eta-AuSn4 [Ccce], (001) facet, 6.6 Å thick film / PBE / surface energy γ: 0.4 J/m²
ordered Hf0.875Zr0.125C [P4/mmm] / PBE / formation energy: -1.0 eV/atom
ordered Mg0.25Cd0.75O [Cm], (010) facet, 7.1 Å thick film / LDA / ionization potential (IP): 6.2 eV
matlockite-type BaFI [P4/nmm], (100) facet, 9.2 Å thick film / PBE+D3(BJ) (remark: doubtful: it includes the strain energy of another functional's geometry) / surface energy γ: 0.5 J/m²
ordered CuGa0.5Al0.5O2 [P-3m1] / MACE-MPA-0 (machine-learned potential) / atomic volume: 11 A^3/atom
tetragonal sodium tetrahydridoborate [P42/nmc], (001) facet, 8.7 Å thick film / HSE06 / ionization potential (IP): 7.7 eV
WCo [P-6m2] / PBEsol / magnetic moment per atom: 0.2 μ_B/atom
MnPdGe [P-62m], (10-10) facet, 4.0 Å thick film / LDA / D(E) averaged from about 0.2 eV below to about 0.2 eV above E_F: 0.691 states/eV per atom / spin polarization P close to the Fermi level: -40.04 % / maximum spin magnetic moment on a single atom: 3.476 Bohr magnetons
YScGaN3 [P3m1], Ca replacing Sc, 1 out of 4 / LDA (remark: doubtful: it includes the strain energy of another functional's geometry) / energy of substitution: 3.1 eV
ordered Ga0.2Al0.8P [R3m], (11-20) facet, 7.7 Å thick film / r2SCAN (remark: doubtful: it includes the strain energy of another functional's geometry) / surface energy γ: 1.0 J/m²
magnesium germanium nitride [P3m1], (11-20) facet, 6.5 Å thick film / PBE / mean nearest-neighbour (NN) spacing: 1.871 Å / z_max − z_min of the slab's atomic positions: 5.282 Å / minimum nearest-neighbour distance: 1.757 Å
ordered Si1.5Ge0.5C [Imm2], (100) facet, 8.0 Å thick film / PET-OMAD-S (machine-learned potential) / surface energy γ: 1.6 J/m²
Fe3CoNi2 [C2/m], (010) facet, 3.6 Å thick film / PBE / vacuum work function: 4.6 eV
EuAg5 [P6/mmm] / PBE (remark: doubtful) / D(E) averaged from about 0.4 eV below to about 0.4 eV above E_F: 0.950 states/eV per atom / spin polarization P close to the Fermi level: 56.66 %
C16 Al2Cu, (101) facet, 5.6 Å thick film / WC (remark: doubtful: it includes the strain energy of another functional's geometry) / surface energy γ: 1.3 J/m²
rhombohedral arsenic / PBE+D3(BJ) / unit-cell parameter a: 3.787 Å / c: 10.10 Å; vs experimental value: a = 3.76, c = 10.55 Å (α (A7), hexagonal axes)
Zn6Se3Te2S [P1] / Stillinger-Weber (force field) / G_VRH: 19.19 GPa / isotropic Young's modulus in the Voigt–Reuss–Hill (VRH) scheme: 53.40 GPa / highest Γ-point phonon frequency of the simulation cell: 389.7 cm^-1 / mixing energy relative to Zn2SeTe and Zn2SeS in the P2 structure: 8.339 meV atom⁻¹ / Voigt-Reuss-Hill Poisson ratio ν_VRH: 0.391 / isotropic aggregate V_P: 4.411 km s⁻¹
FeB-type titanium monosilicide [Pnma], (001) facet, 7.5 Å thick film / PBE / surface energy γ: 2.4 J/m²
CdHg2Te3 [P3m1], neutral Cd vacancy, 24-atom supercell, elemental reference states / PBEsol / formation enthalpy: 2.1 eV
Ge3SSeTe [Cm], (010) surface, 5.9 Å film / HSE06@PBE / ionization potential (IP): 5.0 eV
ordered W0.5Mo0.5Te2 [C2/m], sheet, 2L / rev-vdW-DF2 / mean nearest-neighbour (NN) spacing: 2.730 Å / out-of-plane distance between the outermost atoms: 10.72 Å / average interlayer distance d: 7.094 Å
ordered Zr0.5Ti0.5O2 [Pmn21] / MACE-MPA-0 (machine-learned potential) / atomic volume: 20 A^3/atom
half-Heusler lithium zinc arsenide / PET-OMAD-S (machine-learned potential) / G_VRH: 41.46 GPa / isotropic Young's modulus in the Voigt–Reuss–Hill (VRH) scheme: 100.3 GPa / C11: 103.3 GPa / C12: 34.75 GPa / C44: 47.07 GPa / Voigt-Reuss-Hill Poisson ratio ν_VRH: 0.210
MgCoTi2O6 [R3] / PET-OMat-S (machine-learned potential) / bulk modulus B: 164 GPa
ordered Hf0.25Zr0.75O2 [I-42m], neutral Zr vacancy (site 1 of 2), 24-atom supercell, elemental reference states / PBE (remark: doubtful: it includes the strain energy of another functional's geometry) / formation enthalpy: 16.4 eV
Cd2SeTe [P3m1], (11-20) surface, 4.5 Å film / HSE06 / calculated direct gap E_g,dir: 2.948 eV
ScInO3 [R3c], (11-20) surface, 10.8 Å film / PBEsol / surface energy γ: 1.4 J/m²
Sc2AlN3 [Immm] / LDA / direction-averaged hole mass m_h (harmonic mean): 0.392 m₀
yttrium orthoniobate [P21] / r2SCAN / atomic volume: 12 A^3/atom; vs experimental value: YNbO4 (C2/c): volume 12.22 Å³/atom (diffraction)
ordered ScTa0.5Nb0.5O4 [Immm] / PBEsol / formation energy: -3.2 eV/atom
zinc-blende germanium carbide [F-43m] / PBE / atomic volume: 12 A^3/atom
wurtzite indium mononitride, Si replacing In, 1 out of 18 / LDA / energy of substitution: -2.3 eV